SiGe (P1), Sb substituting for Ge (site 6 of 6), 1 in 24 / r2SCAN / lattice parameter a: 3.924 angstrom / cell length b: 6.832 angstrom / unit-cell parameter c: 10.41 angstrom / average nearest-neighbor distance at the 4-coordinate dopant site: 2.582 angstrom / relative variation of the volume per atom: 0.930 %
lanthanum dicarbide, (001) film, about 13 Å thick / PBE / lattice parameter a: 3.948 angstrom / avg. NN distance r_NN: 1.718 angstrom / vertical height h between the lowest and highest atoms: 11.08 angstrom
InGaS3 (#12) / r2SCAN / lattice parameter a: 16.46 angstrom / cell length b: 3.774 angstrom / unit-cell parameter c: 7.188 angstrom / theoretical density: 4.268 g/cm³ / avg. NN distance r_NN: 2.339 angstrom / ∠(a, c) of the conventional cell: 101.9 degrees
Cd2ZnTe3 (Imm2) / PBEsol / lattice parameter a: 4.478 angstrom / cell length b: 13.46 angstrom / unit-cell parameter c: 6.367 angstrom / theoretical density: 5.823 g/cm³ / avg. NN distance r_NN: 2.691 angstrom / shortest interatomic distance: 2.628 angstrom
Mg2CdZnO4 (#99), Al_Zn, 1 in 4 / PBE / lattice parameter a: 3.057 angstrom / unit-cell parameter c: 9.680 angstrom / average nearest-neighbor distance at the 5-coordinate dopant site: 1.919 angstrom / relative variation of the volume per atom: 2.466 %
nickel(II) sulfide (#164), Cl_S, 1 in 18 / PBE / lattice parameter a: 3.458 angstrom / unit-cell parameter c: 5.213 angstrom / average nearest-neighbor distance at the 6-coordinate dopant site: 2.556 angstrom / relative variation of the volume per atom: 0.894 %
CrB-type zirconium monosilicide / PBEsol / lattice parameter a: 3.727 angstrom / cell length b: 9.879 angstrom / unit-cell parameter c: 3.744 angstrom [lab value: a = 3.752, b = 9.9, c = 3.749 Å (powder, Debye-Scherrer X-ray diffraction, on the paper's own axes)]
NbSnS4 (#164), Br_S (next to 3 Nb), 1 in 16 / PBE+D3(BJ) / lattice parameter a: 3.547 angstrom / unit-cell parameter c: 11.56 angstrom / average nearest-neighbor distance at the 3-coordinate dopant site: 2.794 angstrom / relative variation of the volume per atom: 3.328 %
Hf2TiVO8 (#6), In_Hf (site 2 of 2), 1 in 4 / PBE / lattice parameter a: 6.113 angstrom / cell length b: 3.810 angstrom / unit-cell parameter c: 9.515 angstrom / average nearest-neighbor distance at the 5-coordinate dopant site: 2.137 angstrom
In2Ga2SSe3 (#156) / PBE+D3(BJ) / lattice parameter a: 3.852 angstrom / unit-cell parameter c: 16.17 angstrom
ordered CdS0.6Se0.4 (#160), Sb_Se (site 1 of 2), 25% Sb / PBEsol / lattice parameter a: 4.178 angstrom / unit-cell parameter c: 52.63 angstrom / average nearest-neighbor distance at the 4-coordinate dopant site: 2.804 angstrom / relative variation of the volume per atom: 1.468 %
Y3SiN4Br (P-43m), Hf substituting for Y, 1 in 12 / PBE / lattice parameter a: 5.229 angstrom / average nearest-neighbor distance at the 6-coordinate dopant site: 2.371 angstrom / relative variation of the volume per atom: -0.999 %
ordered CuCl0.5Br0.5 (#101) / PBE+D3(BJ) / lattice parameter a: 3.877 angstrom / unit-cell parameter c: 11.96 angstrom
CuAuTe (#63) / PBEsol / lattice parameter a: 4.351 angstrom / cell length b: 8.853 angstrom / unit-cell parameter c: 6.756 angstrom / theoretical density: 9.905 g/cm³ / avg. NN distance r_NN: 2.563 angstrom / shortest interatomic distance: 2.479 angstrom
Si6C5Ge (#8), Sb_Si (site 5 of 6), 8.33% Sb / PBEsol / lattice parameter a: 17.21 angstrom / cell length b: 3.180 angstrom / unit-cell parameter c: 5.350 angstrom / average nearest-neighbor distance at the 4-coordinate dopant site: 2.187 angstrom / relative variation of the volume per atom: 4.135 %
CuAl3 (#12) / PBEsol / lattice parameter a: 9.009 angstrom / cell length b: 2.798 angstrom / unit-cell parameter c: 4.766 angstrom
ordered InAs0.5Sb0.5 (#115), Sn_In, 1 in 16 / PBE / lattice parameter a: 4.548 angstrom / unit-cell parameter c: 6.433 angstrom / average nearest-neighbor distance at the 4-coordinate dopant site: 2.799 angstrom / relative variation of the volume per atom: 0.695 %
AgGaSeS (P-4), Hg substituting for Ga (next to 4 S), 1 in 8 / PBEsol / lattice parameter a: 5.773 angstrom / unit-cell parameter c: 10.99 angstrom / average nearest-neighbor distance at the 4-coordinate dopant site: 2.519 angstrom / relative variation of the volume per atom: 1.596 %
ordered NiGe0.5Si0.5 (#31) / PBEsol / lattice parameter a: 3.376 angstrom / cell length b: 5.253 angstrom / unit-cell parameter c: 5.636 angstrom / theoretical density: 7.246 g/cm³ / avg. NN distance r_NN: 2.296 angstrom / shortest interatomic distance: 2.258 angstrom
TiTaSi4 (#22), As_Si (14-fold site), 1 in 24 / PBEsol / lattice parameter a: 4.775 angstrom / cell length b: 8.271 angstrom / unit-cell parameter c: 8.586 angstrom / average nearest-neighbor distance at the 14-coordinate dopant site: 2.852 angstrom / relative variation of the volume per atom: 0.484 %
iron palladium (#166) / PBE / lattice parameter a: 2.715 angstrom / unit-cell parameter c: 13.05 angstrom
fluorite-type cobalt disilicide / PBE / lattice parameter a: 5.359 angstrom / theoretical density: 4.968 g/cm³ / avg. NN distance r_NN: 2.320 angstrom / mean bond length at the Si site for 4-fold coordination: 2.320 angstrom [lab value: a = 5.36 Å (fluorite, 298 K), density 4.9 g/cm³ (cubic, 298 K)]
Zr5C3Si2 (#12) / LDA / lattice parameter a: 5.682 angstrom / cell length b: 3.281 angstrom / unit-cell parameter c: 16.15 angstrom
InAl5N6 (P3m1) / PBEsol / lattice parameter a: 3.174 angstrom / unit-cell parameter c: 15.46 angstrom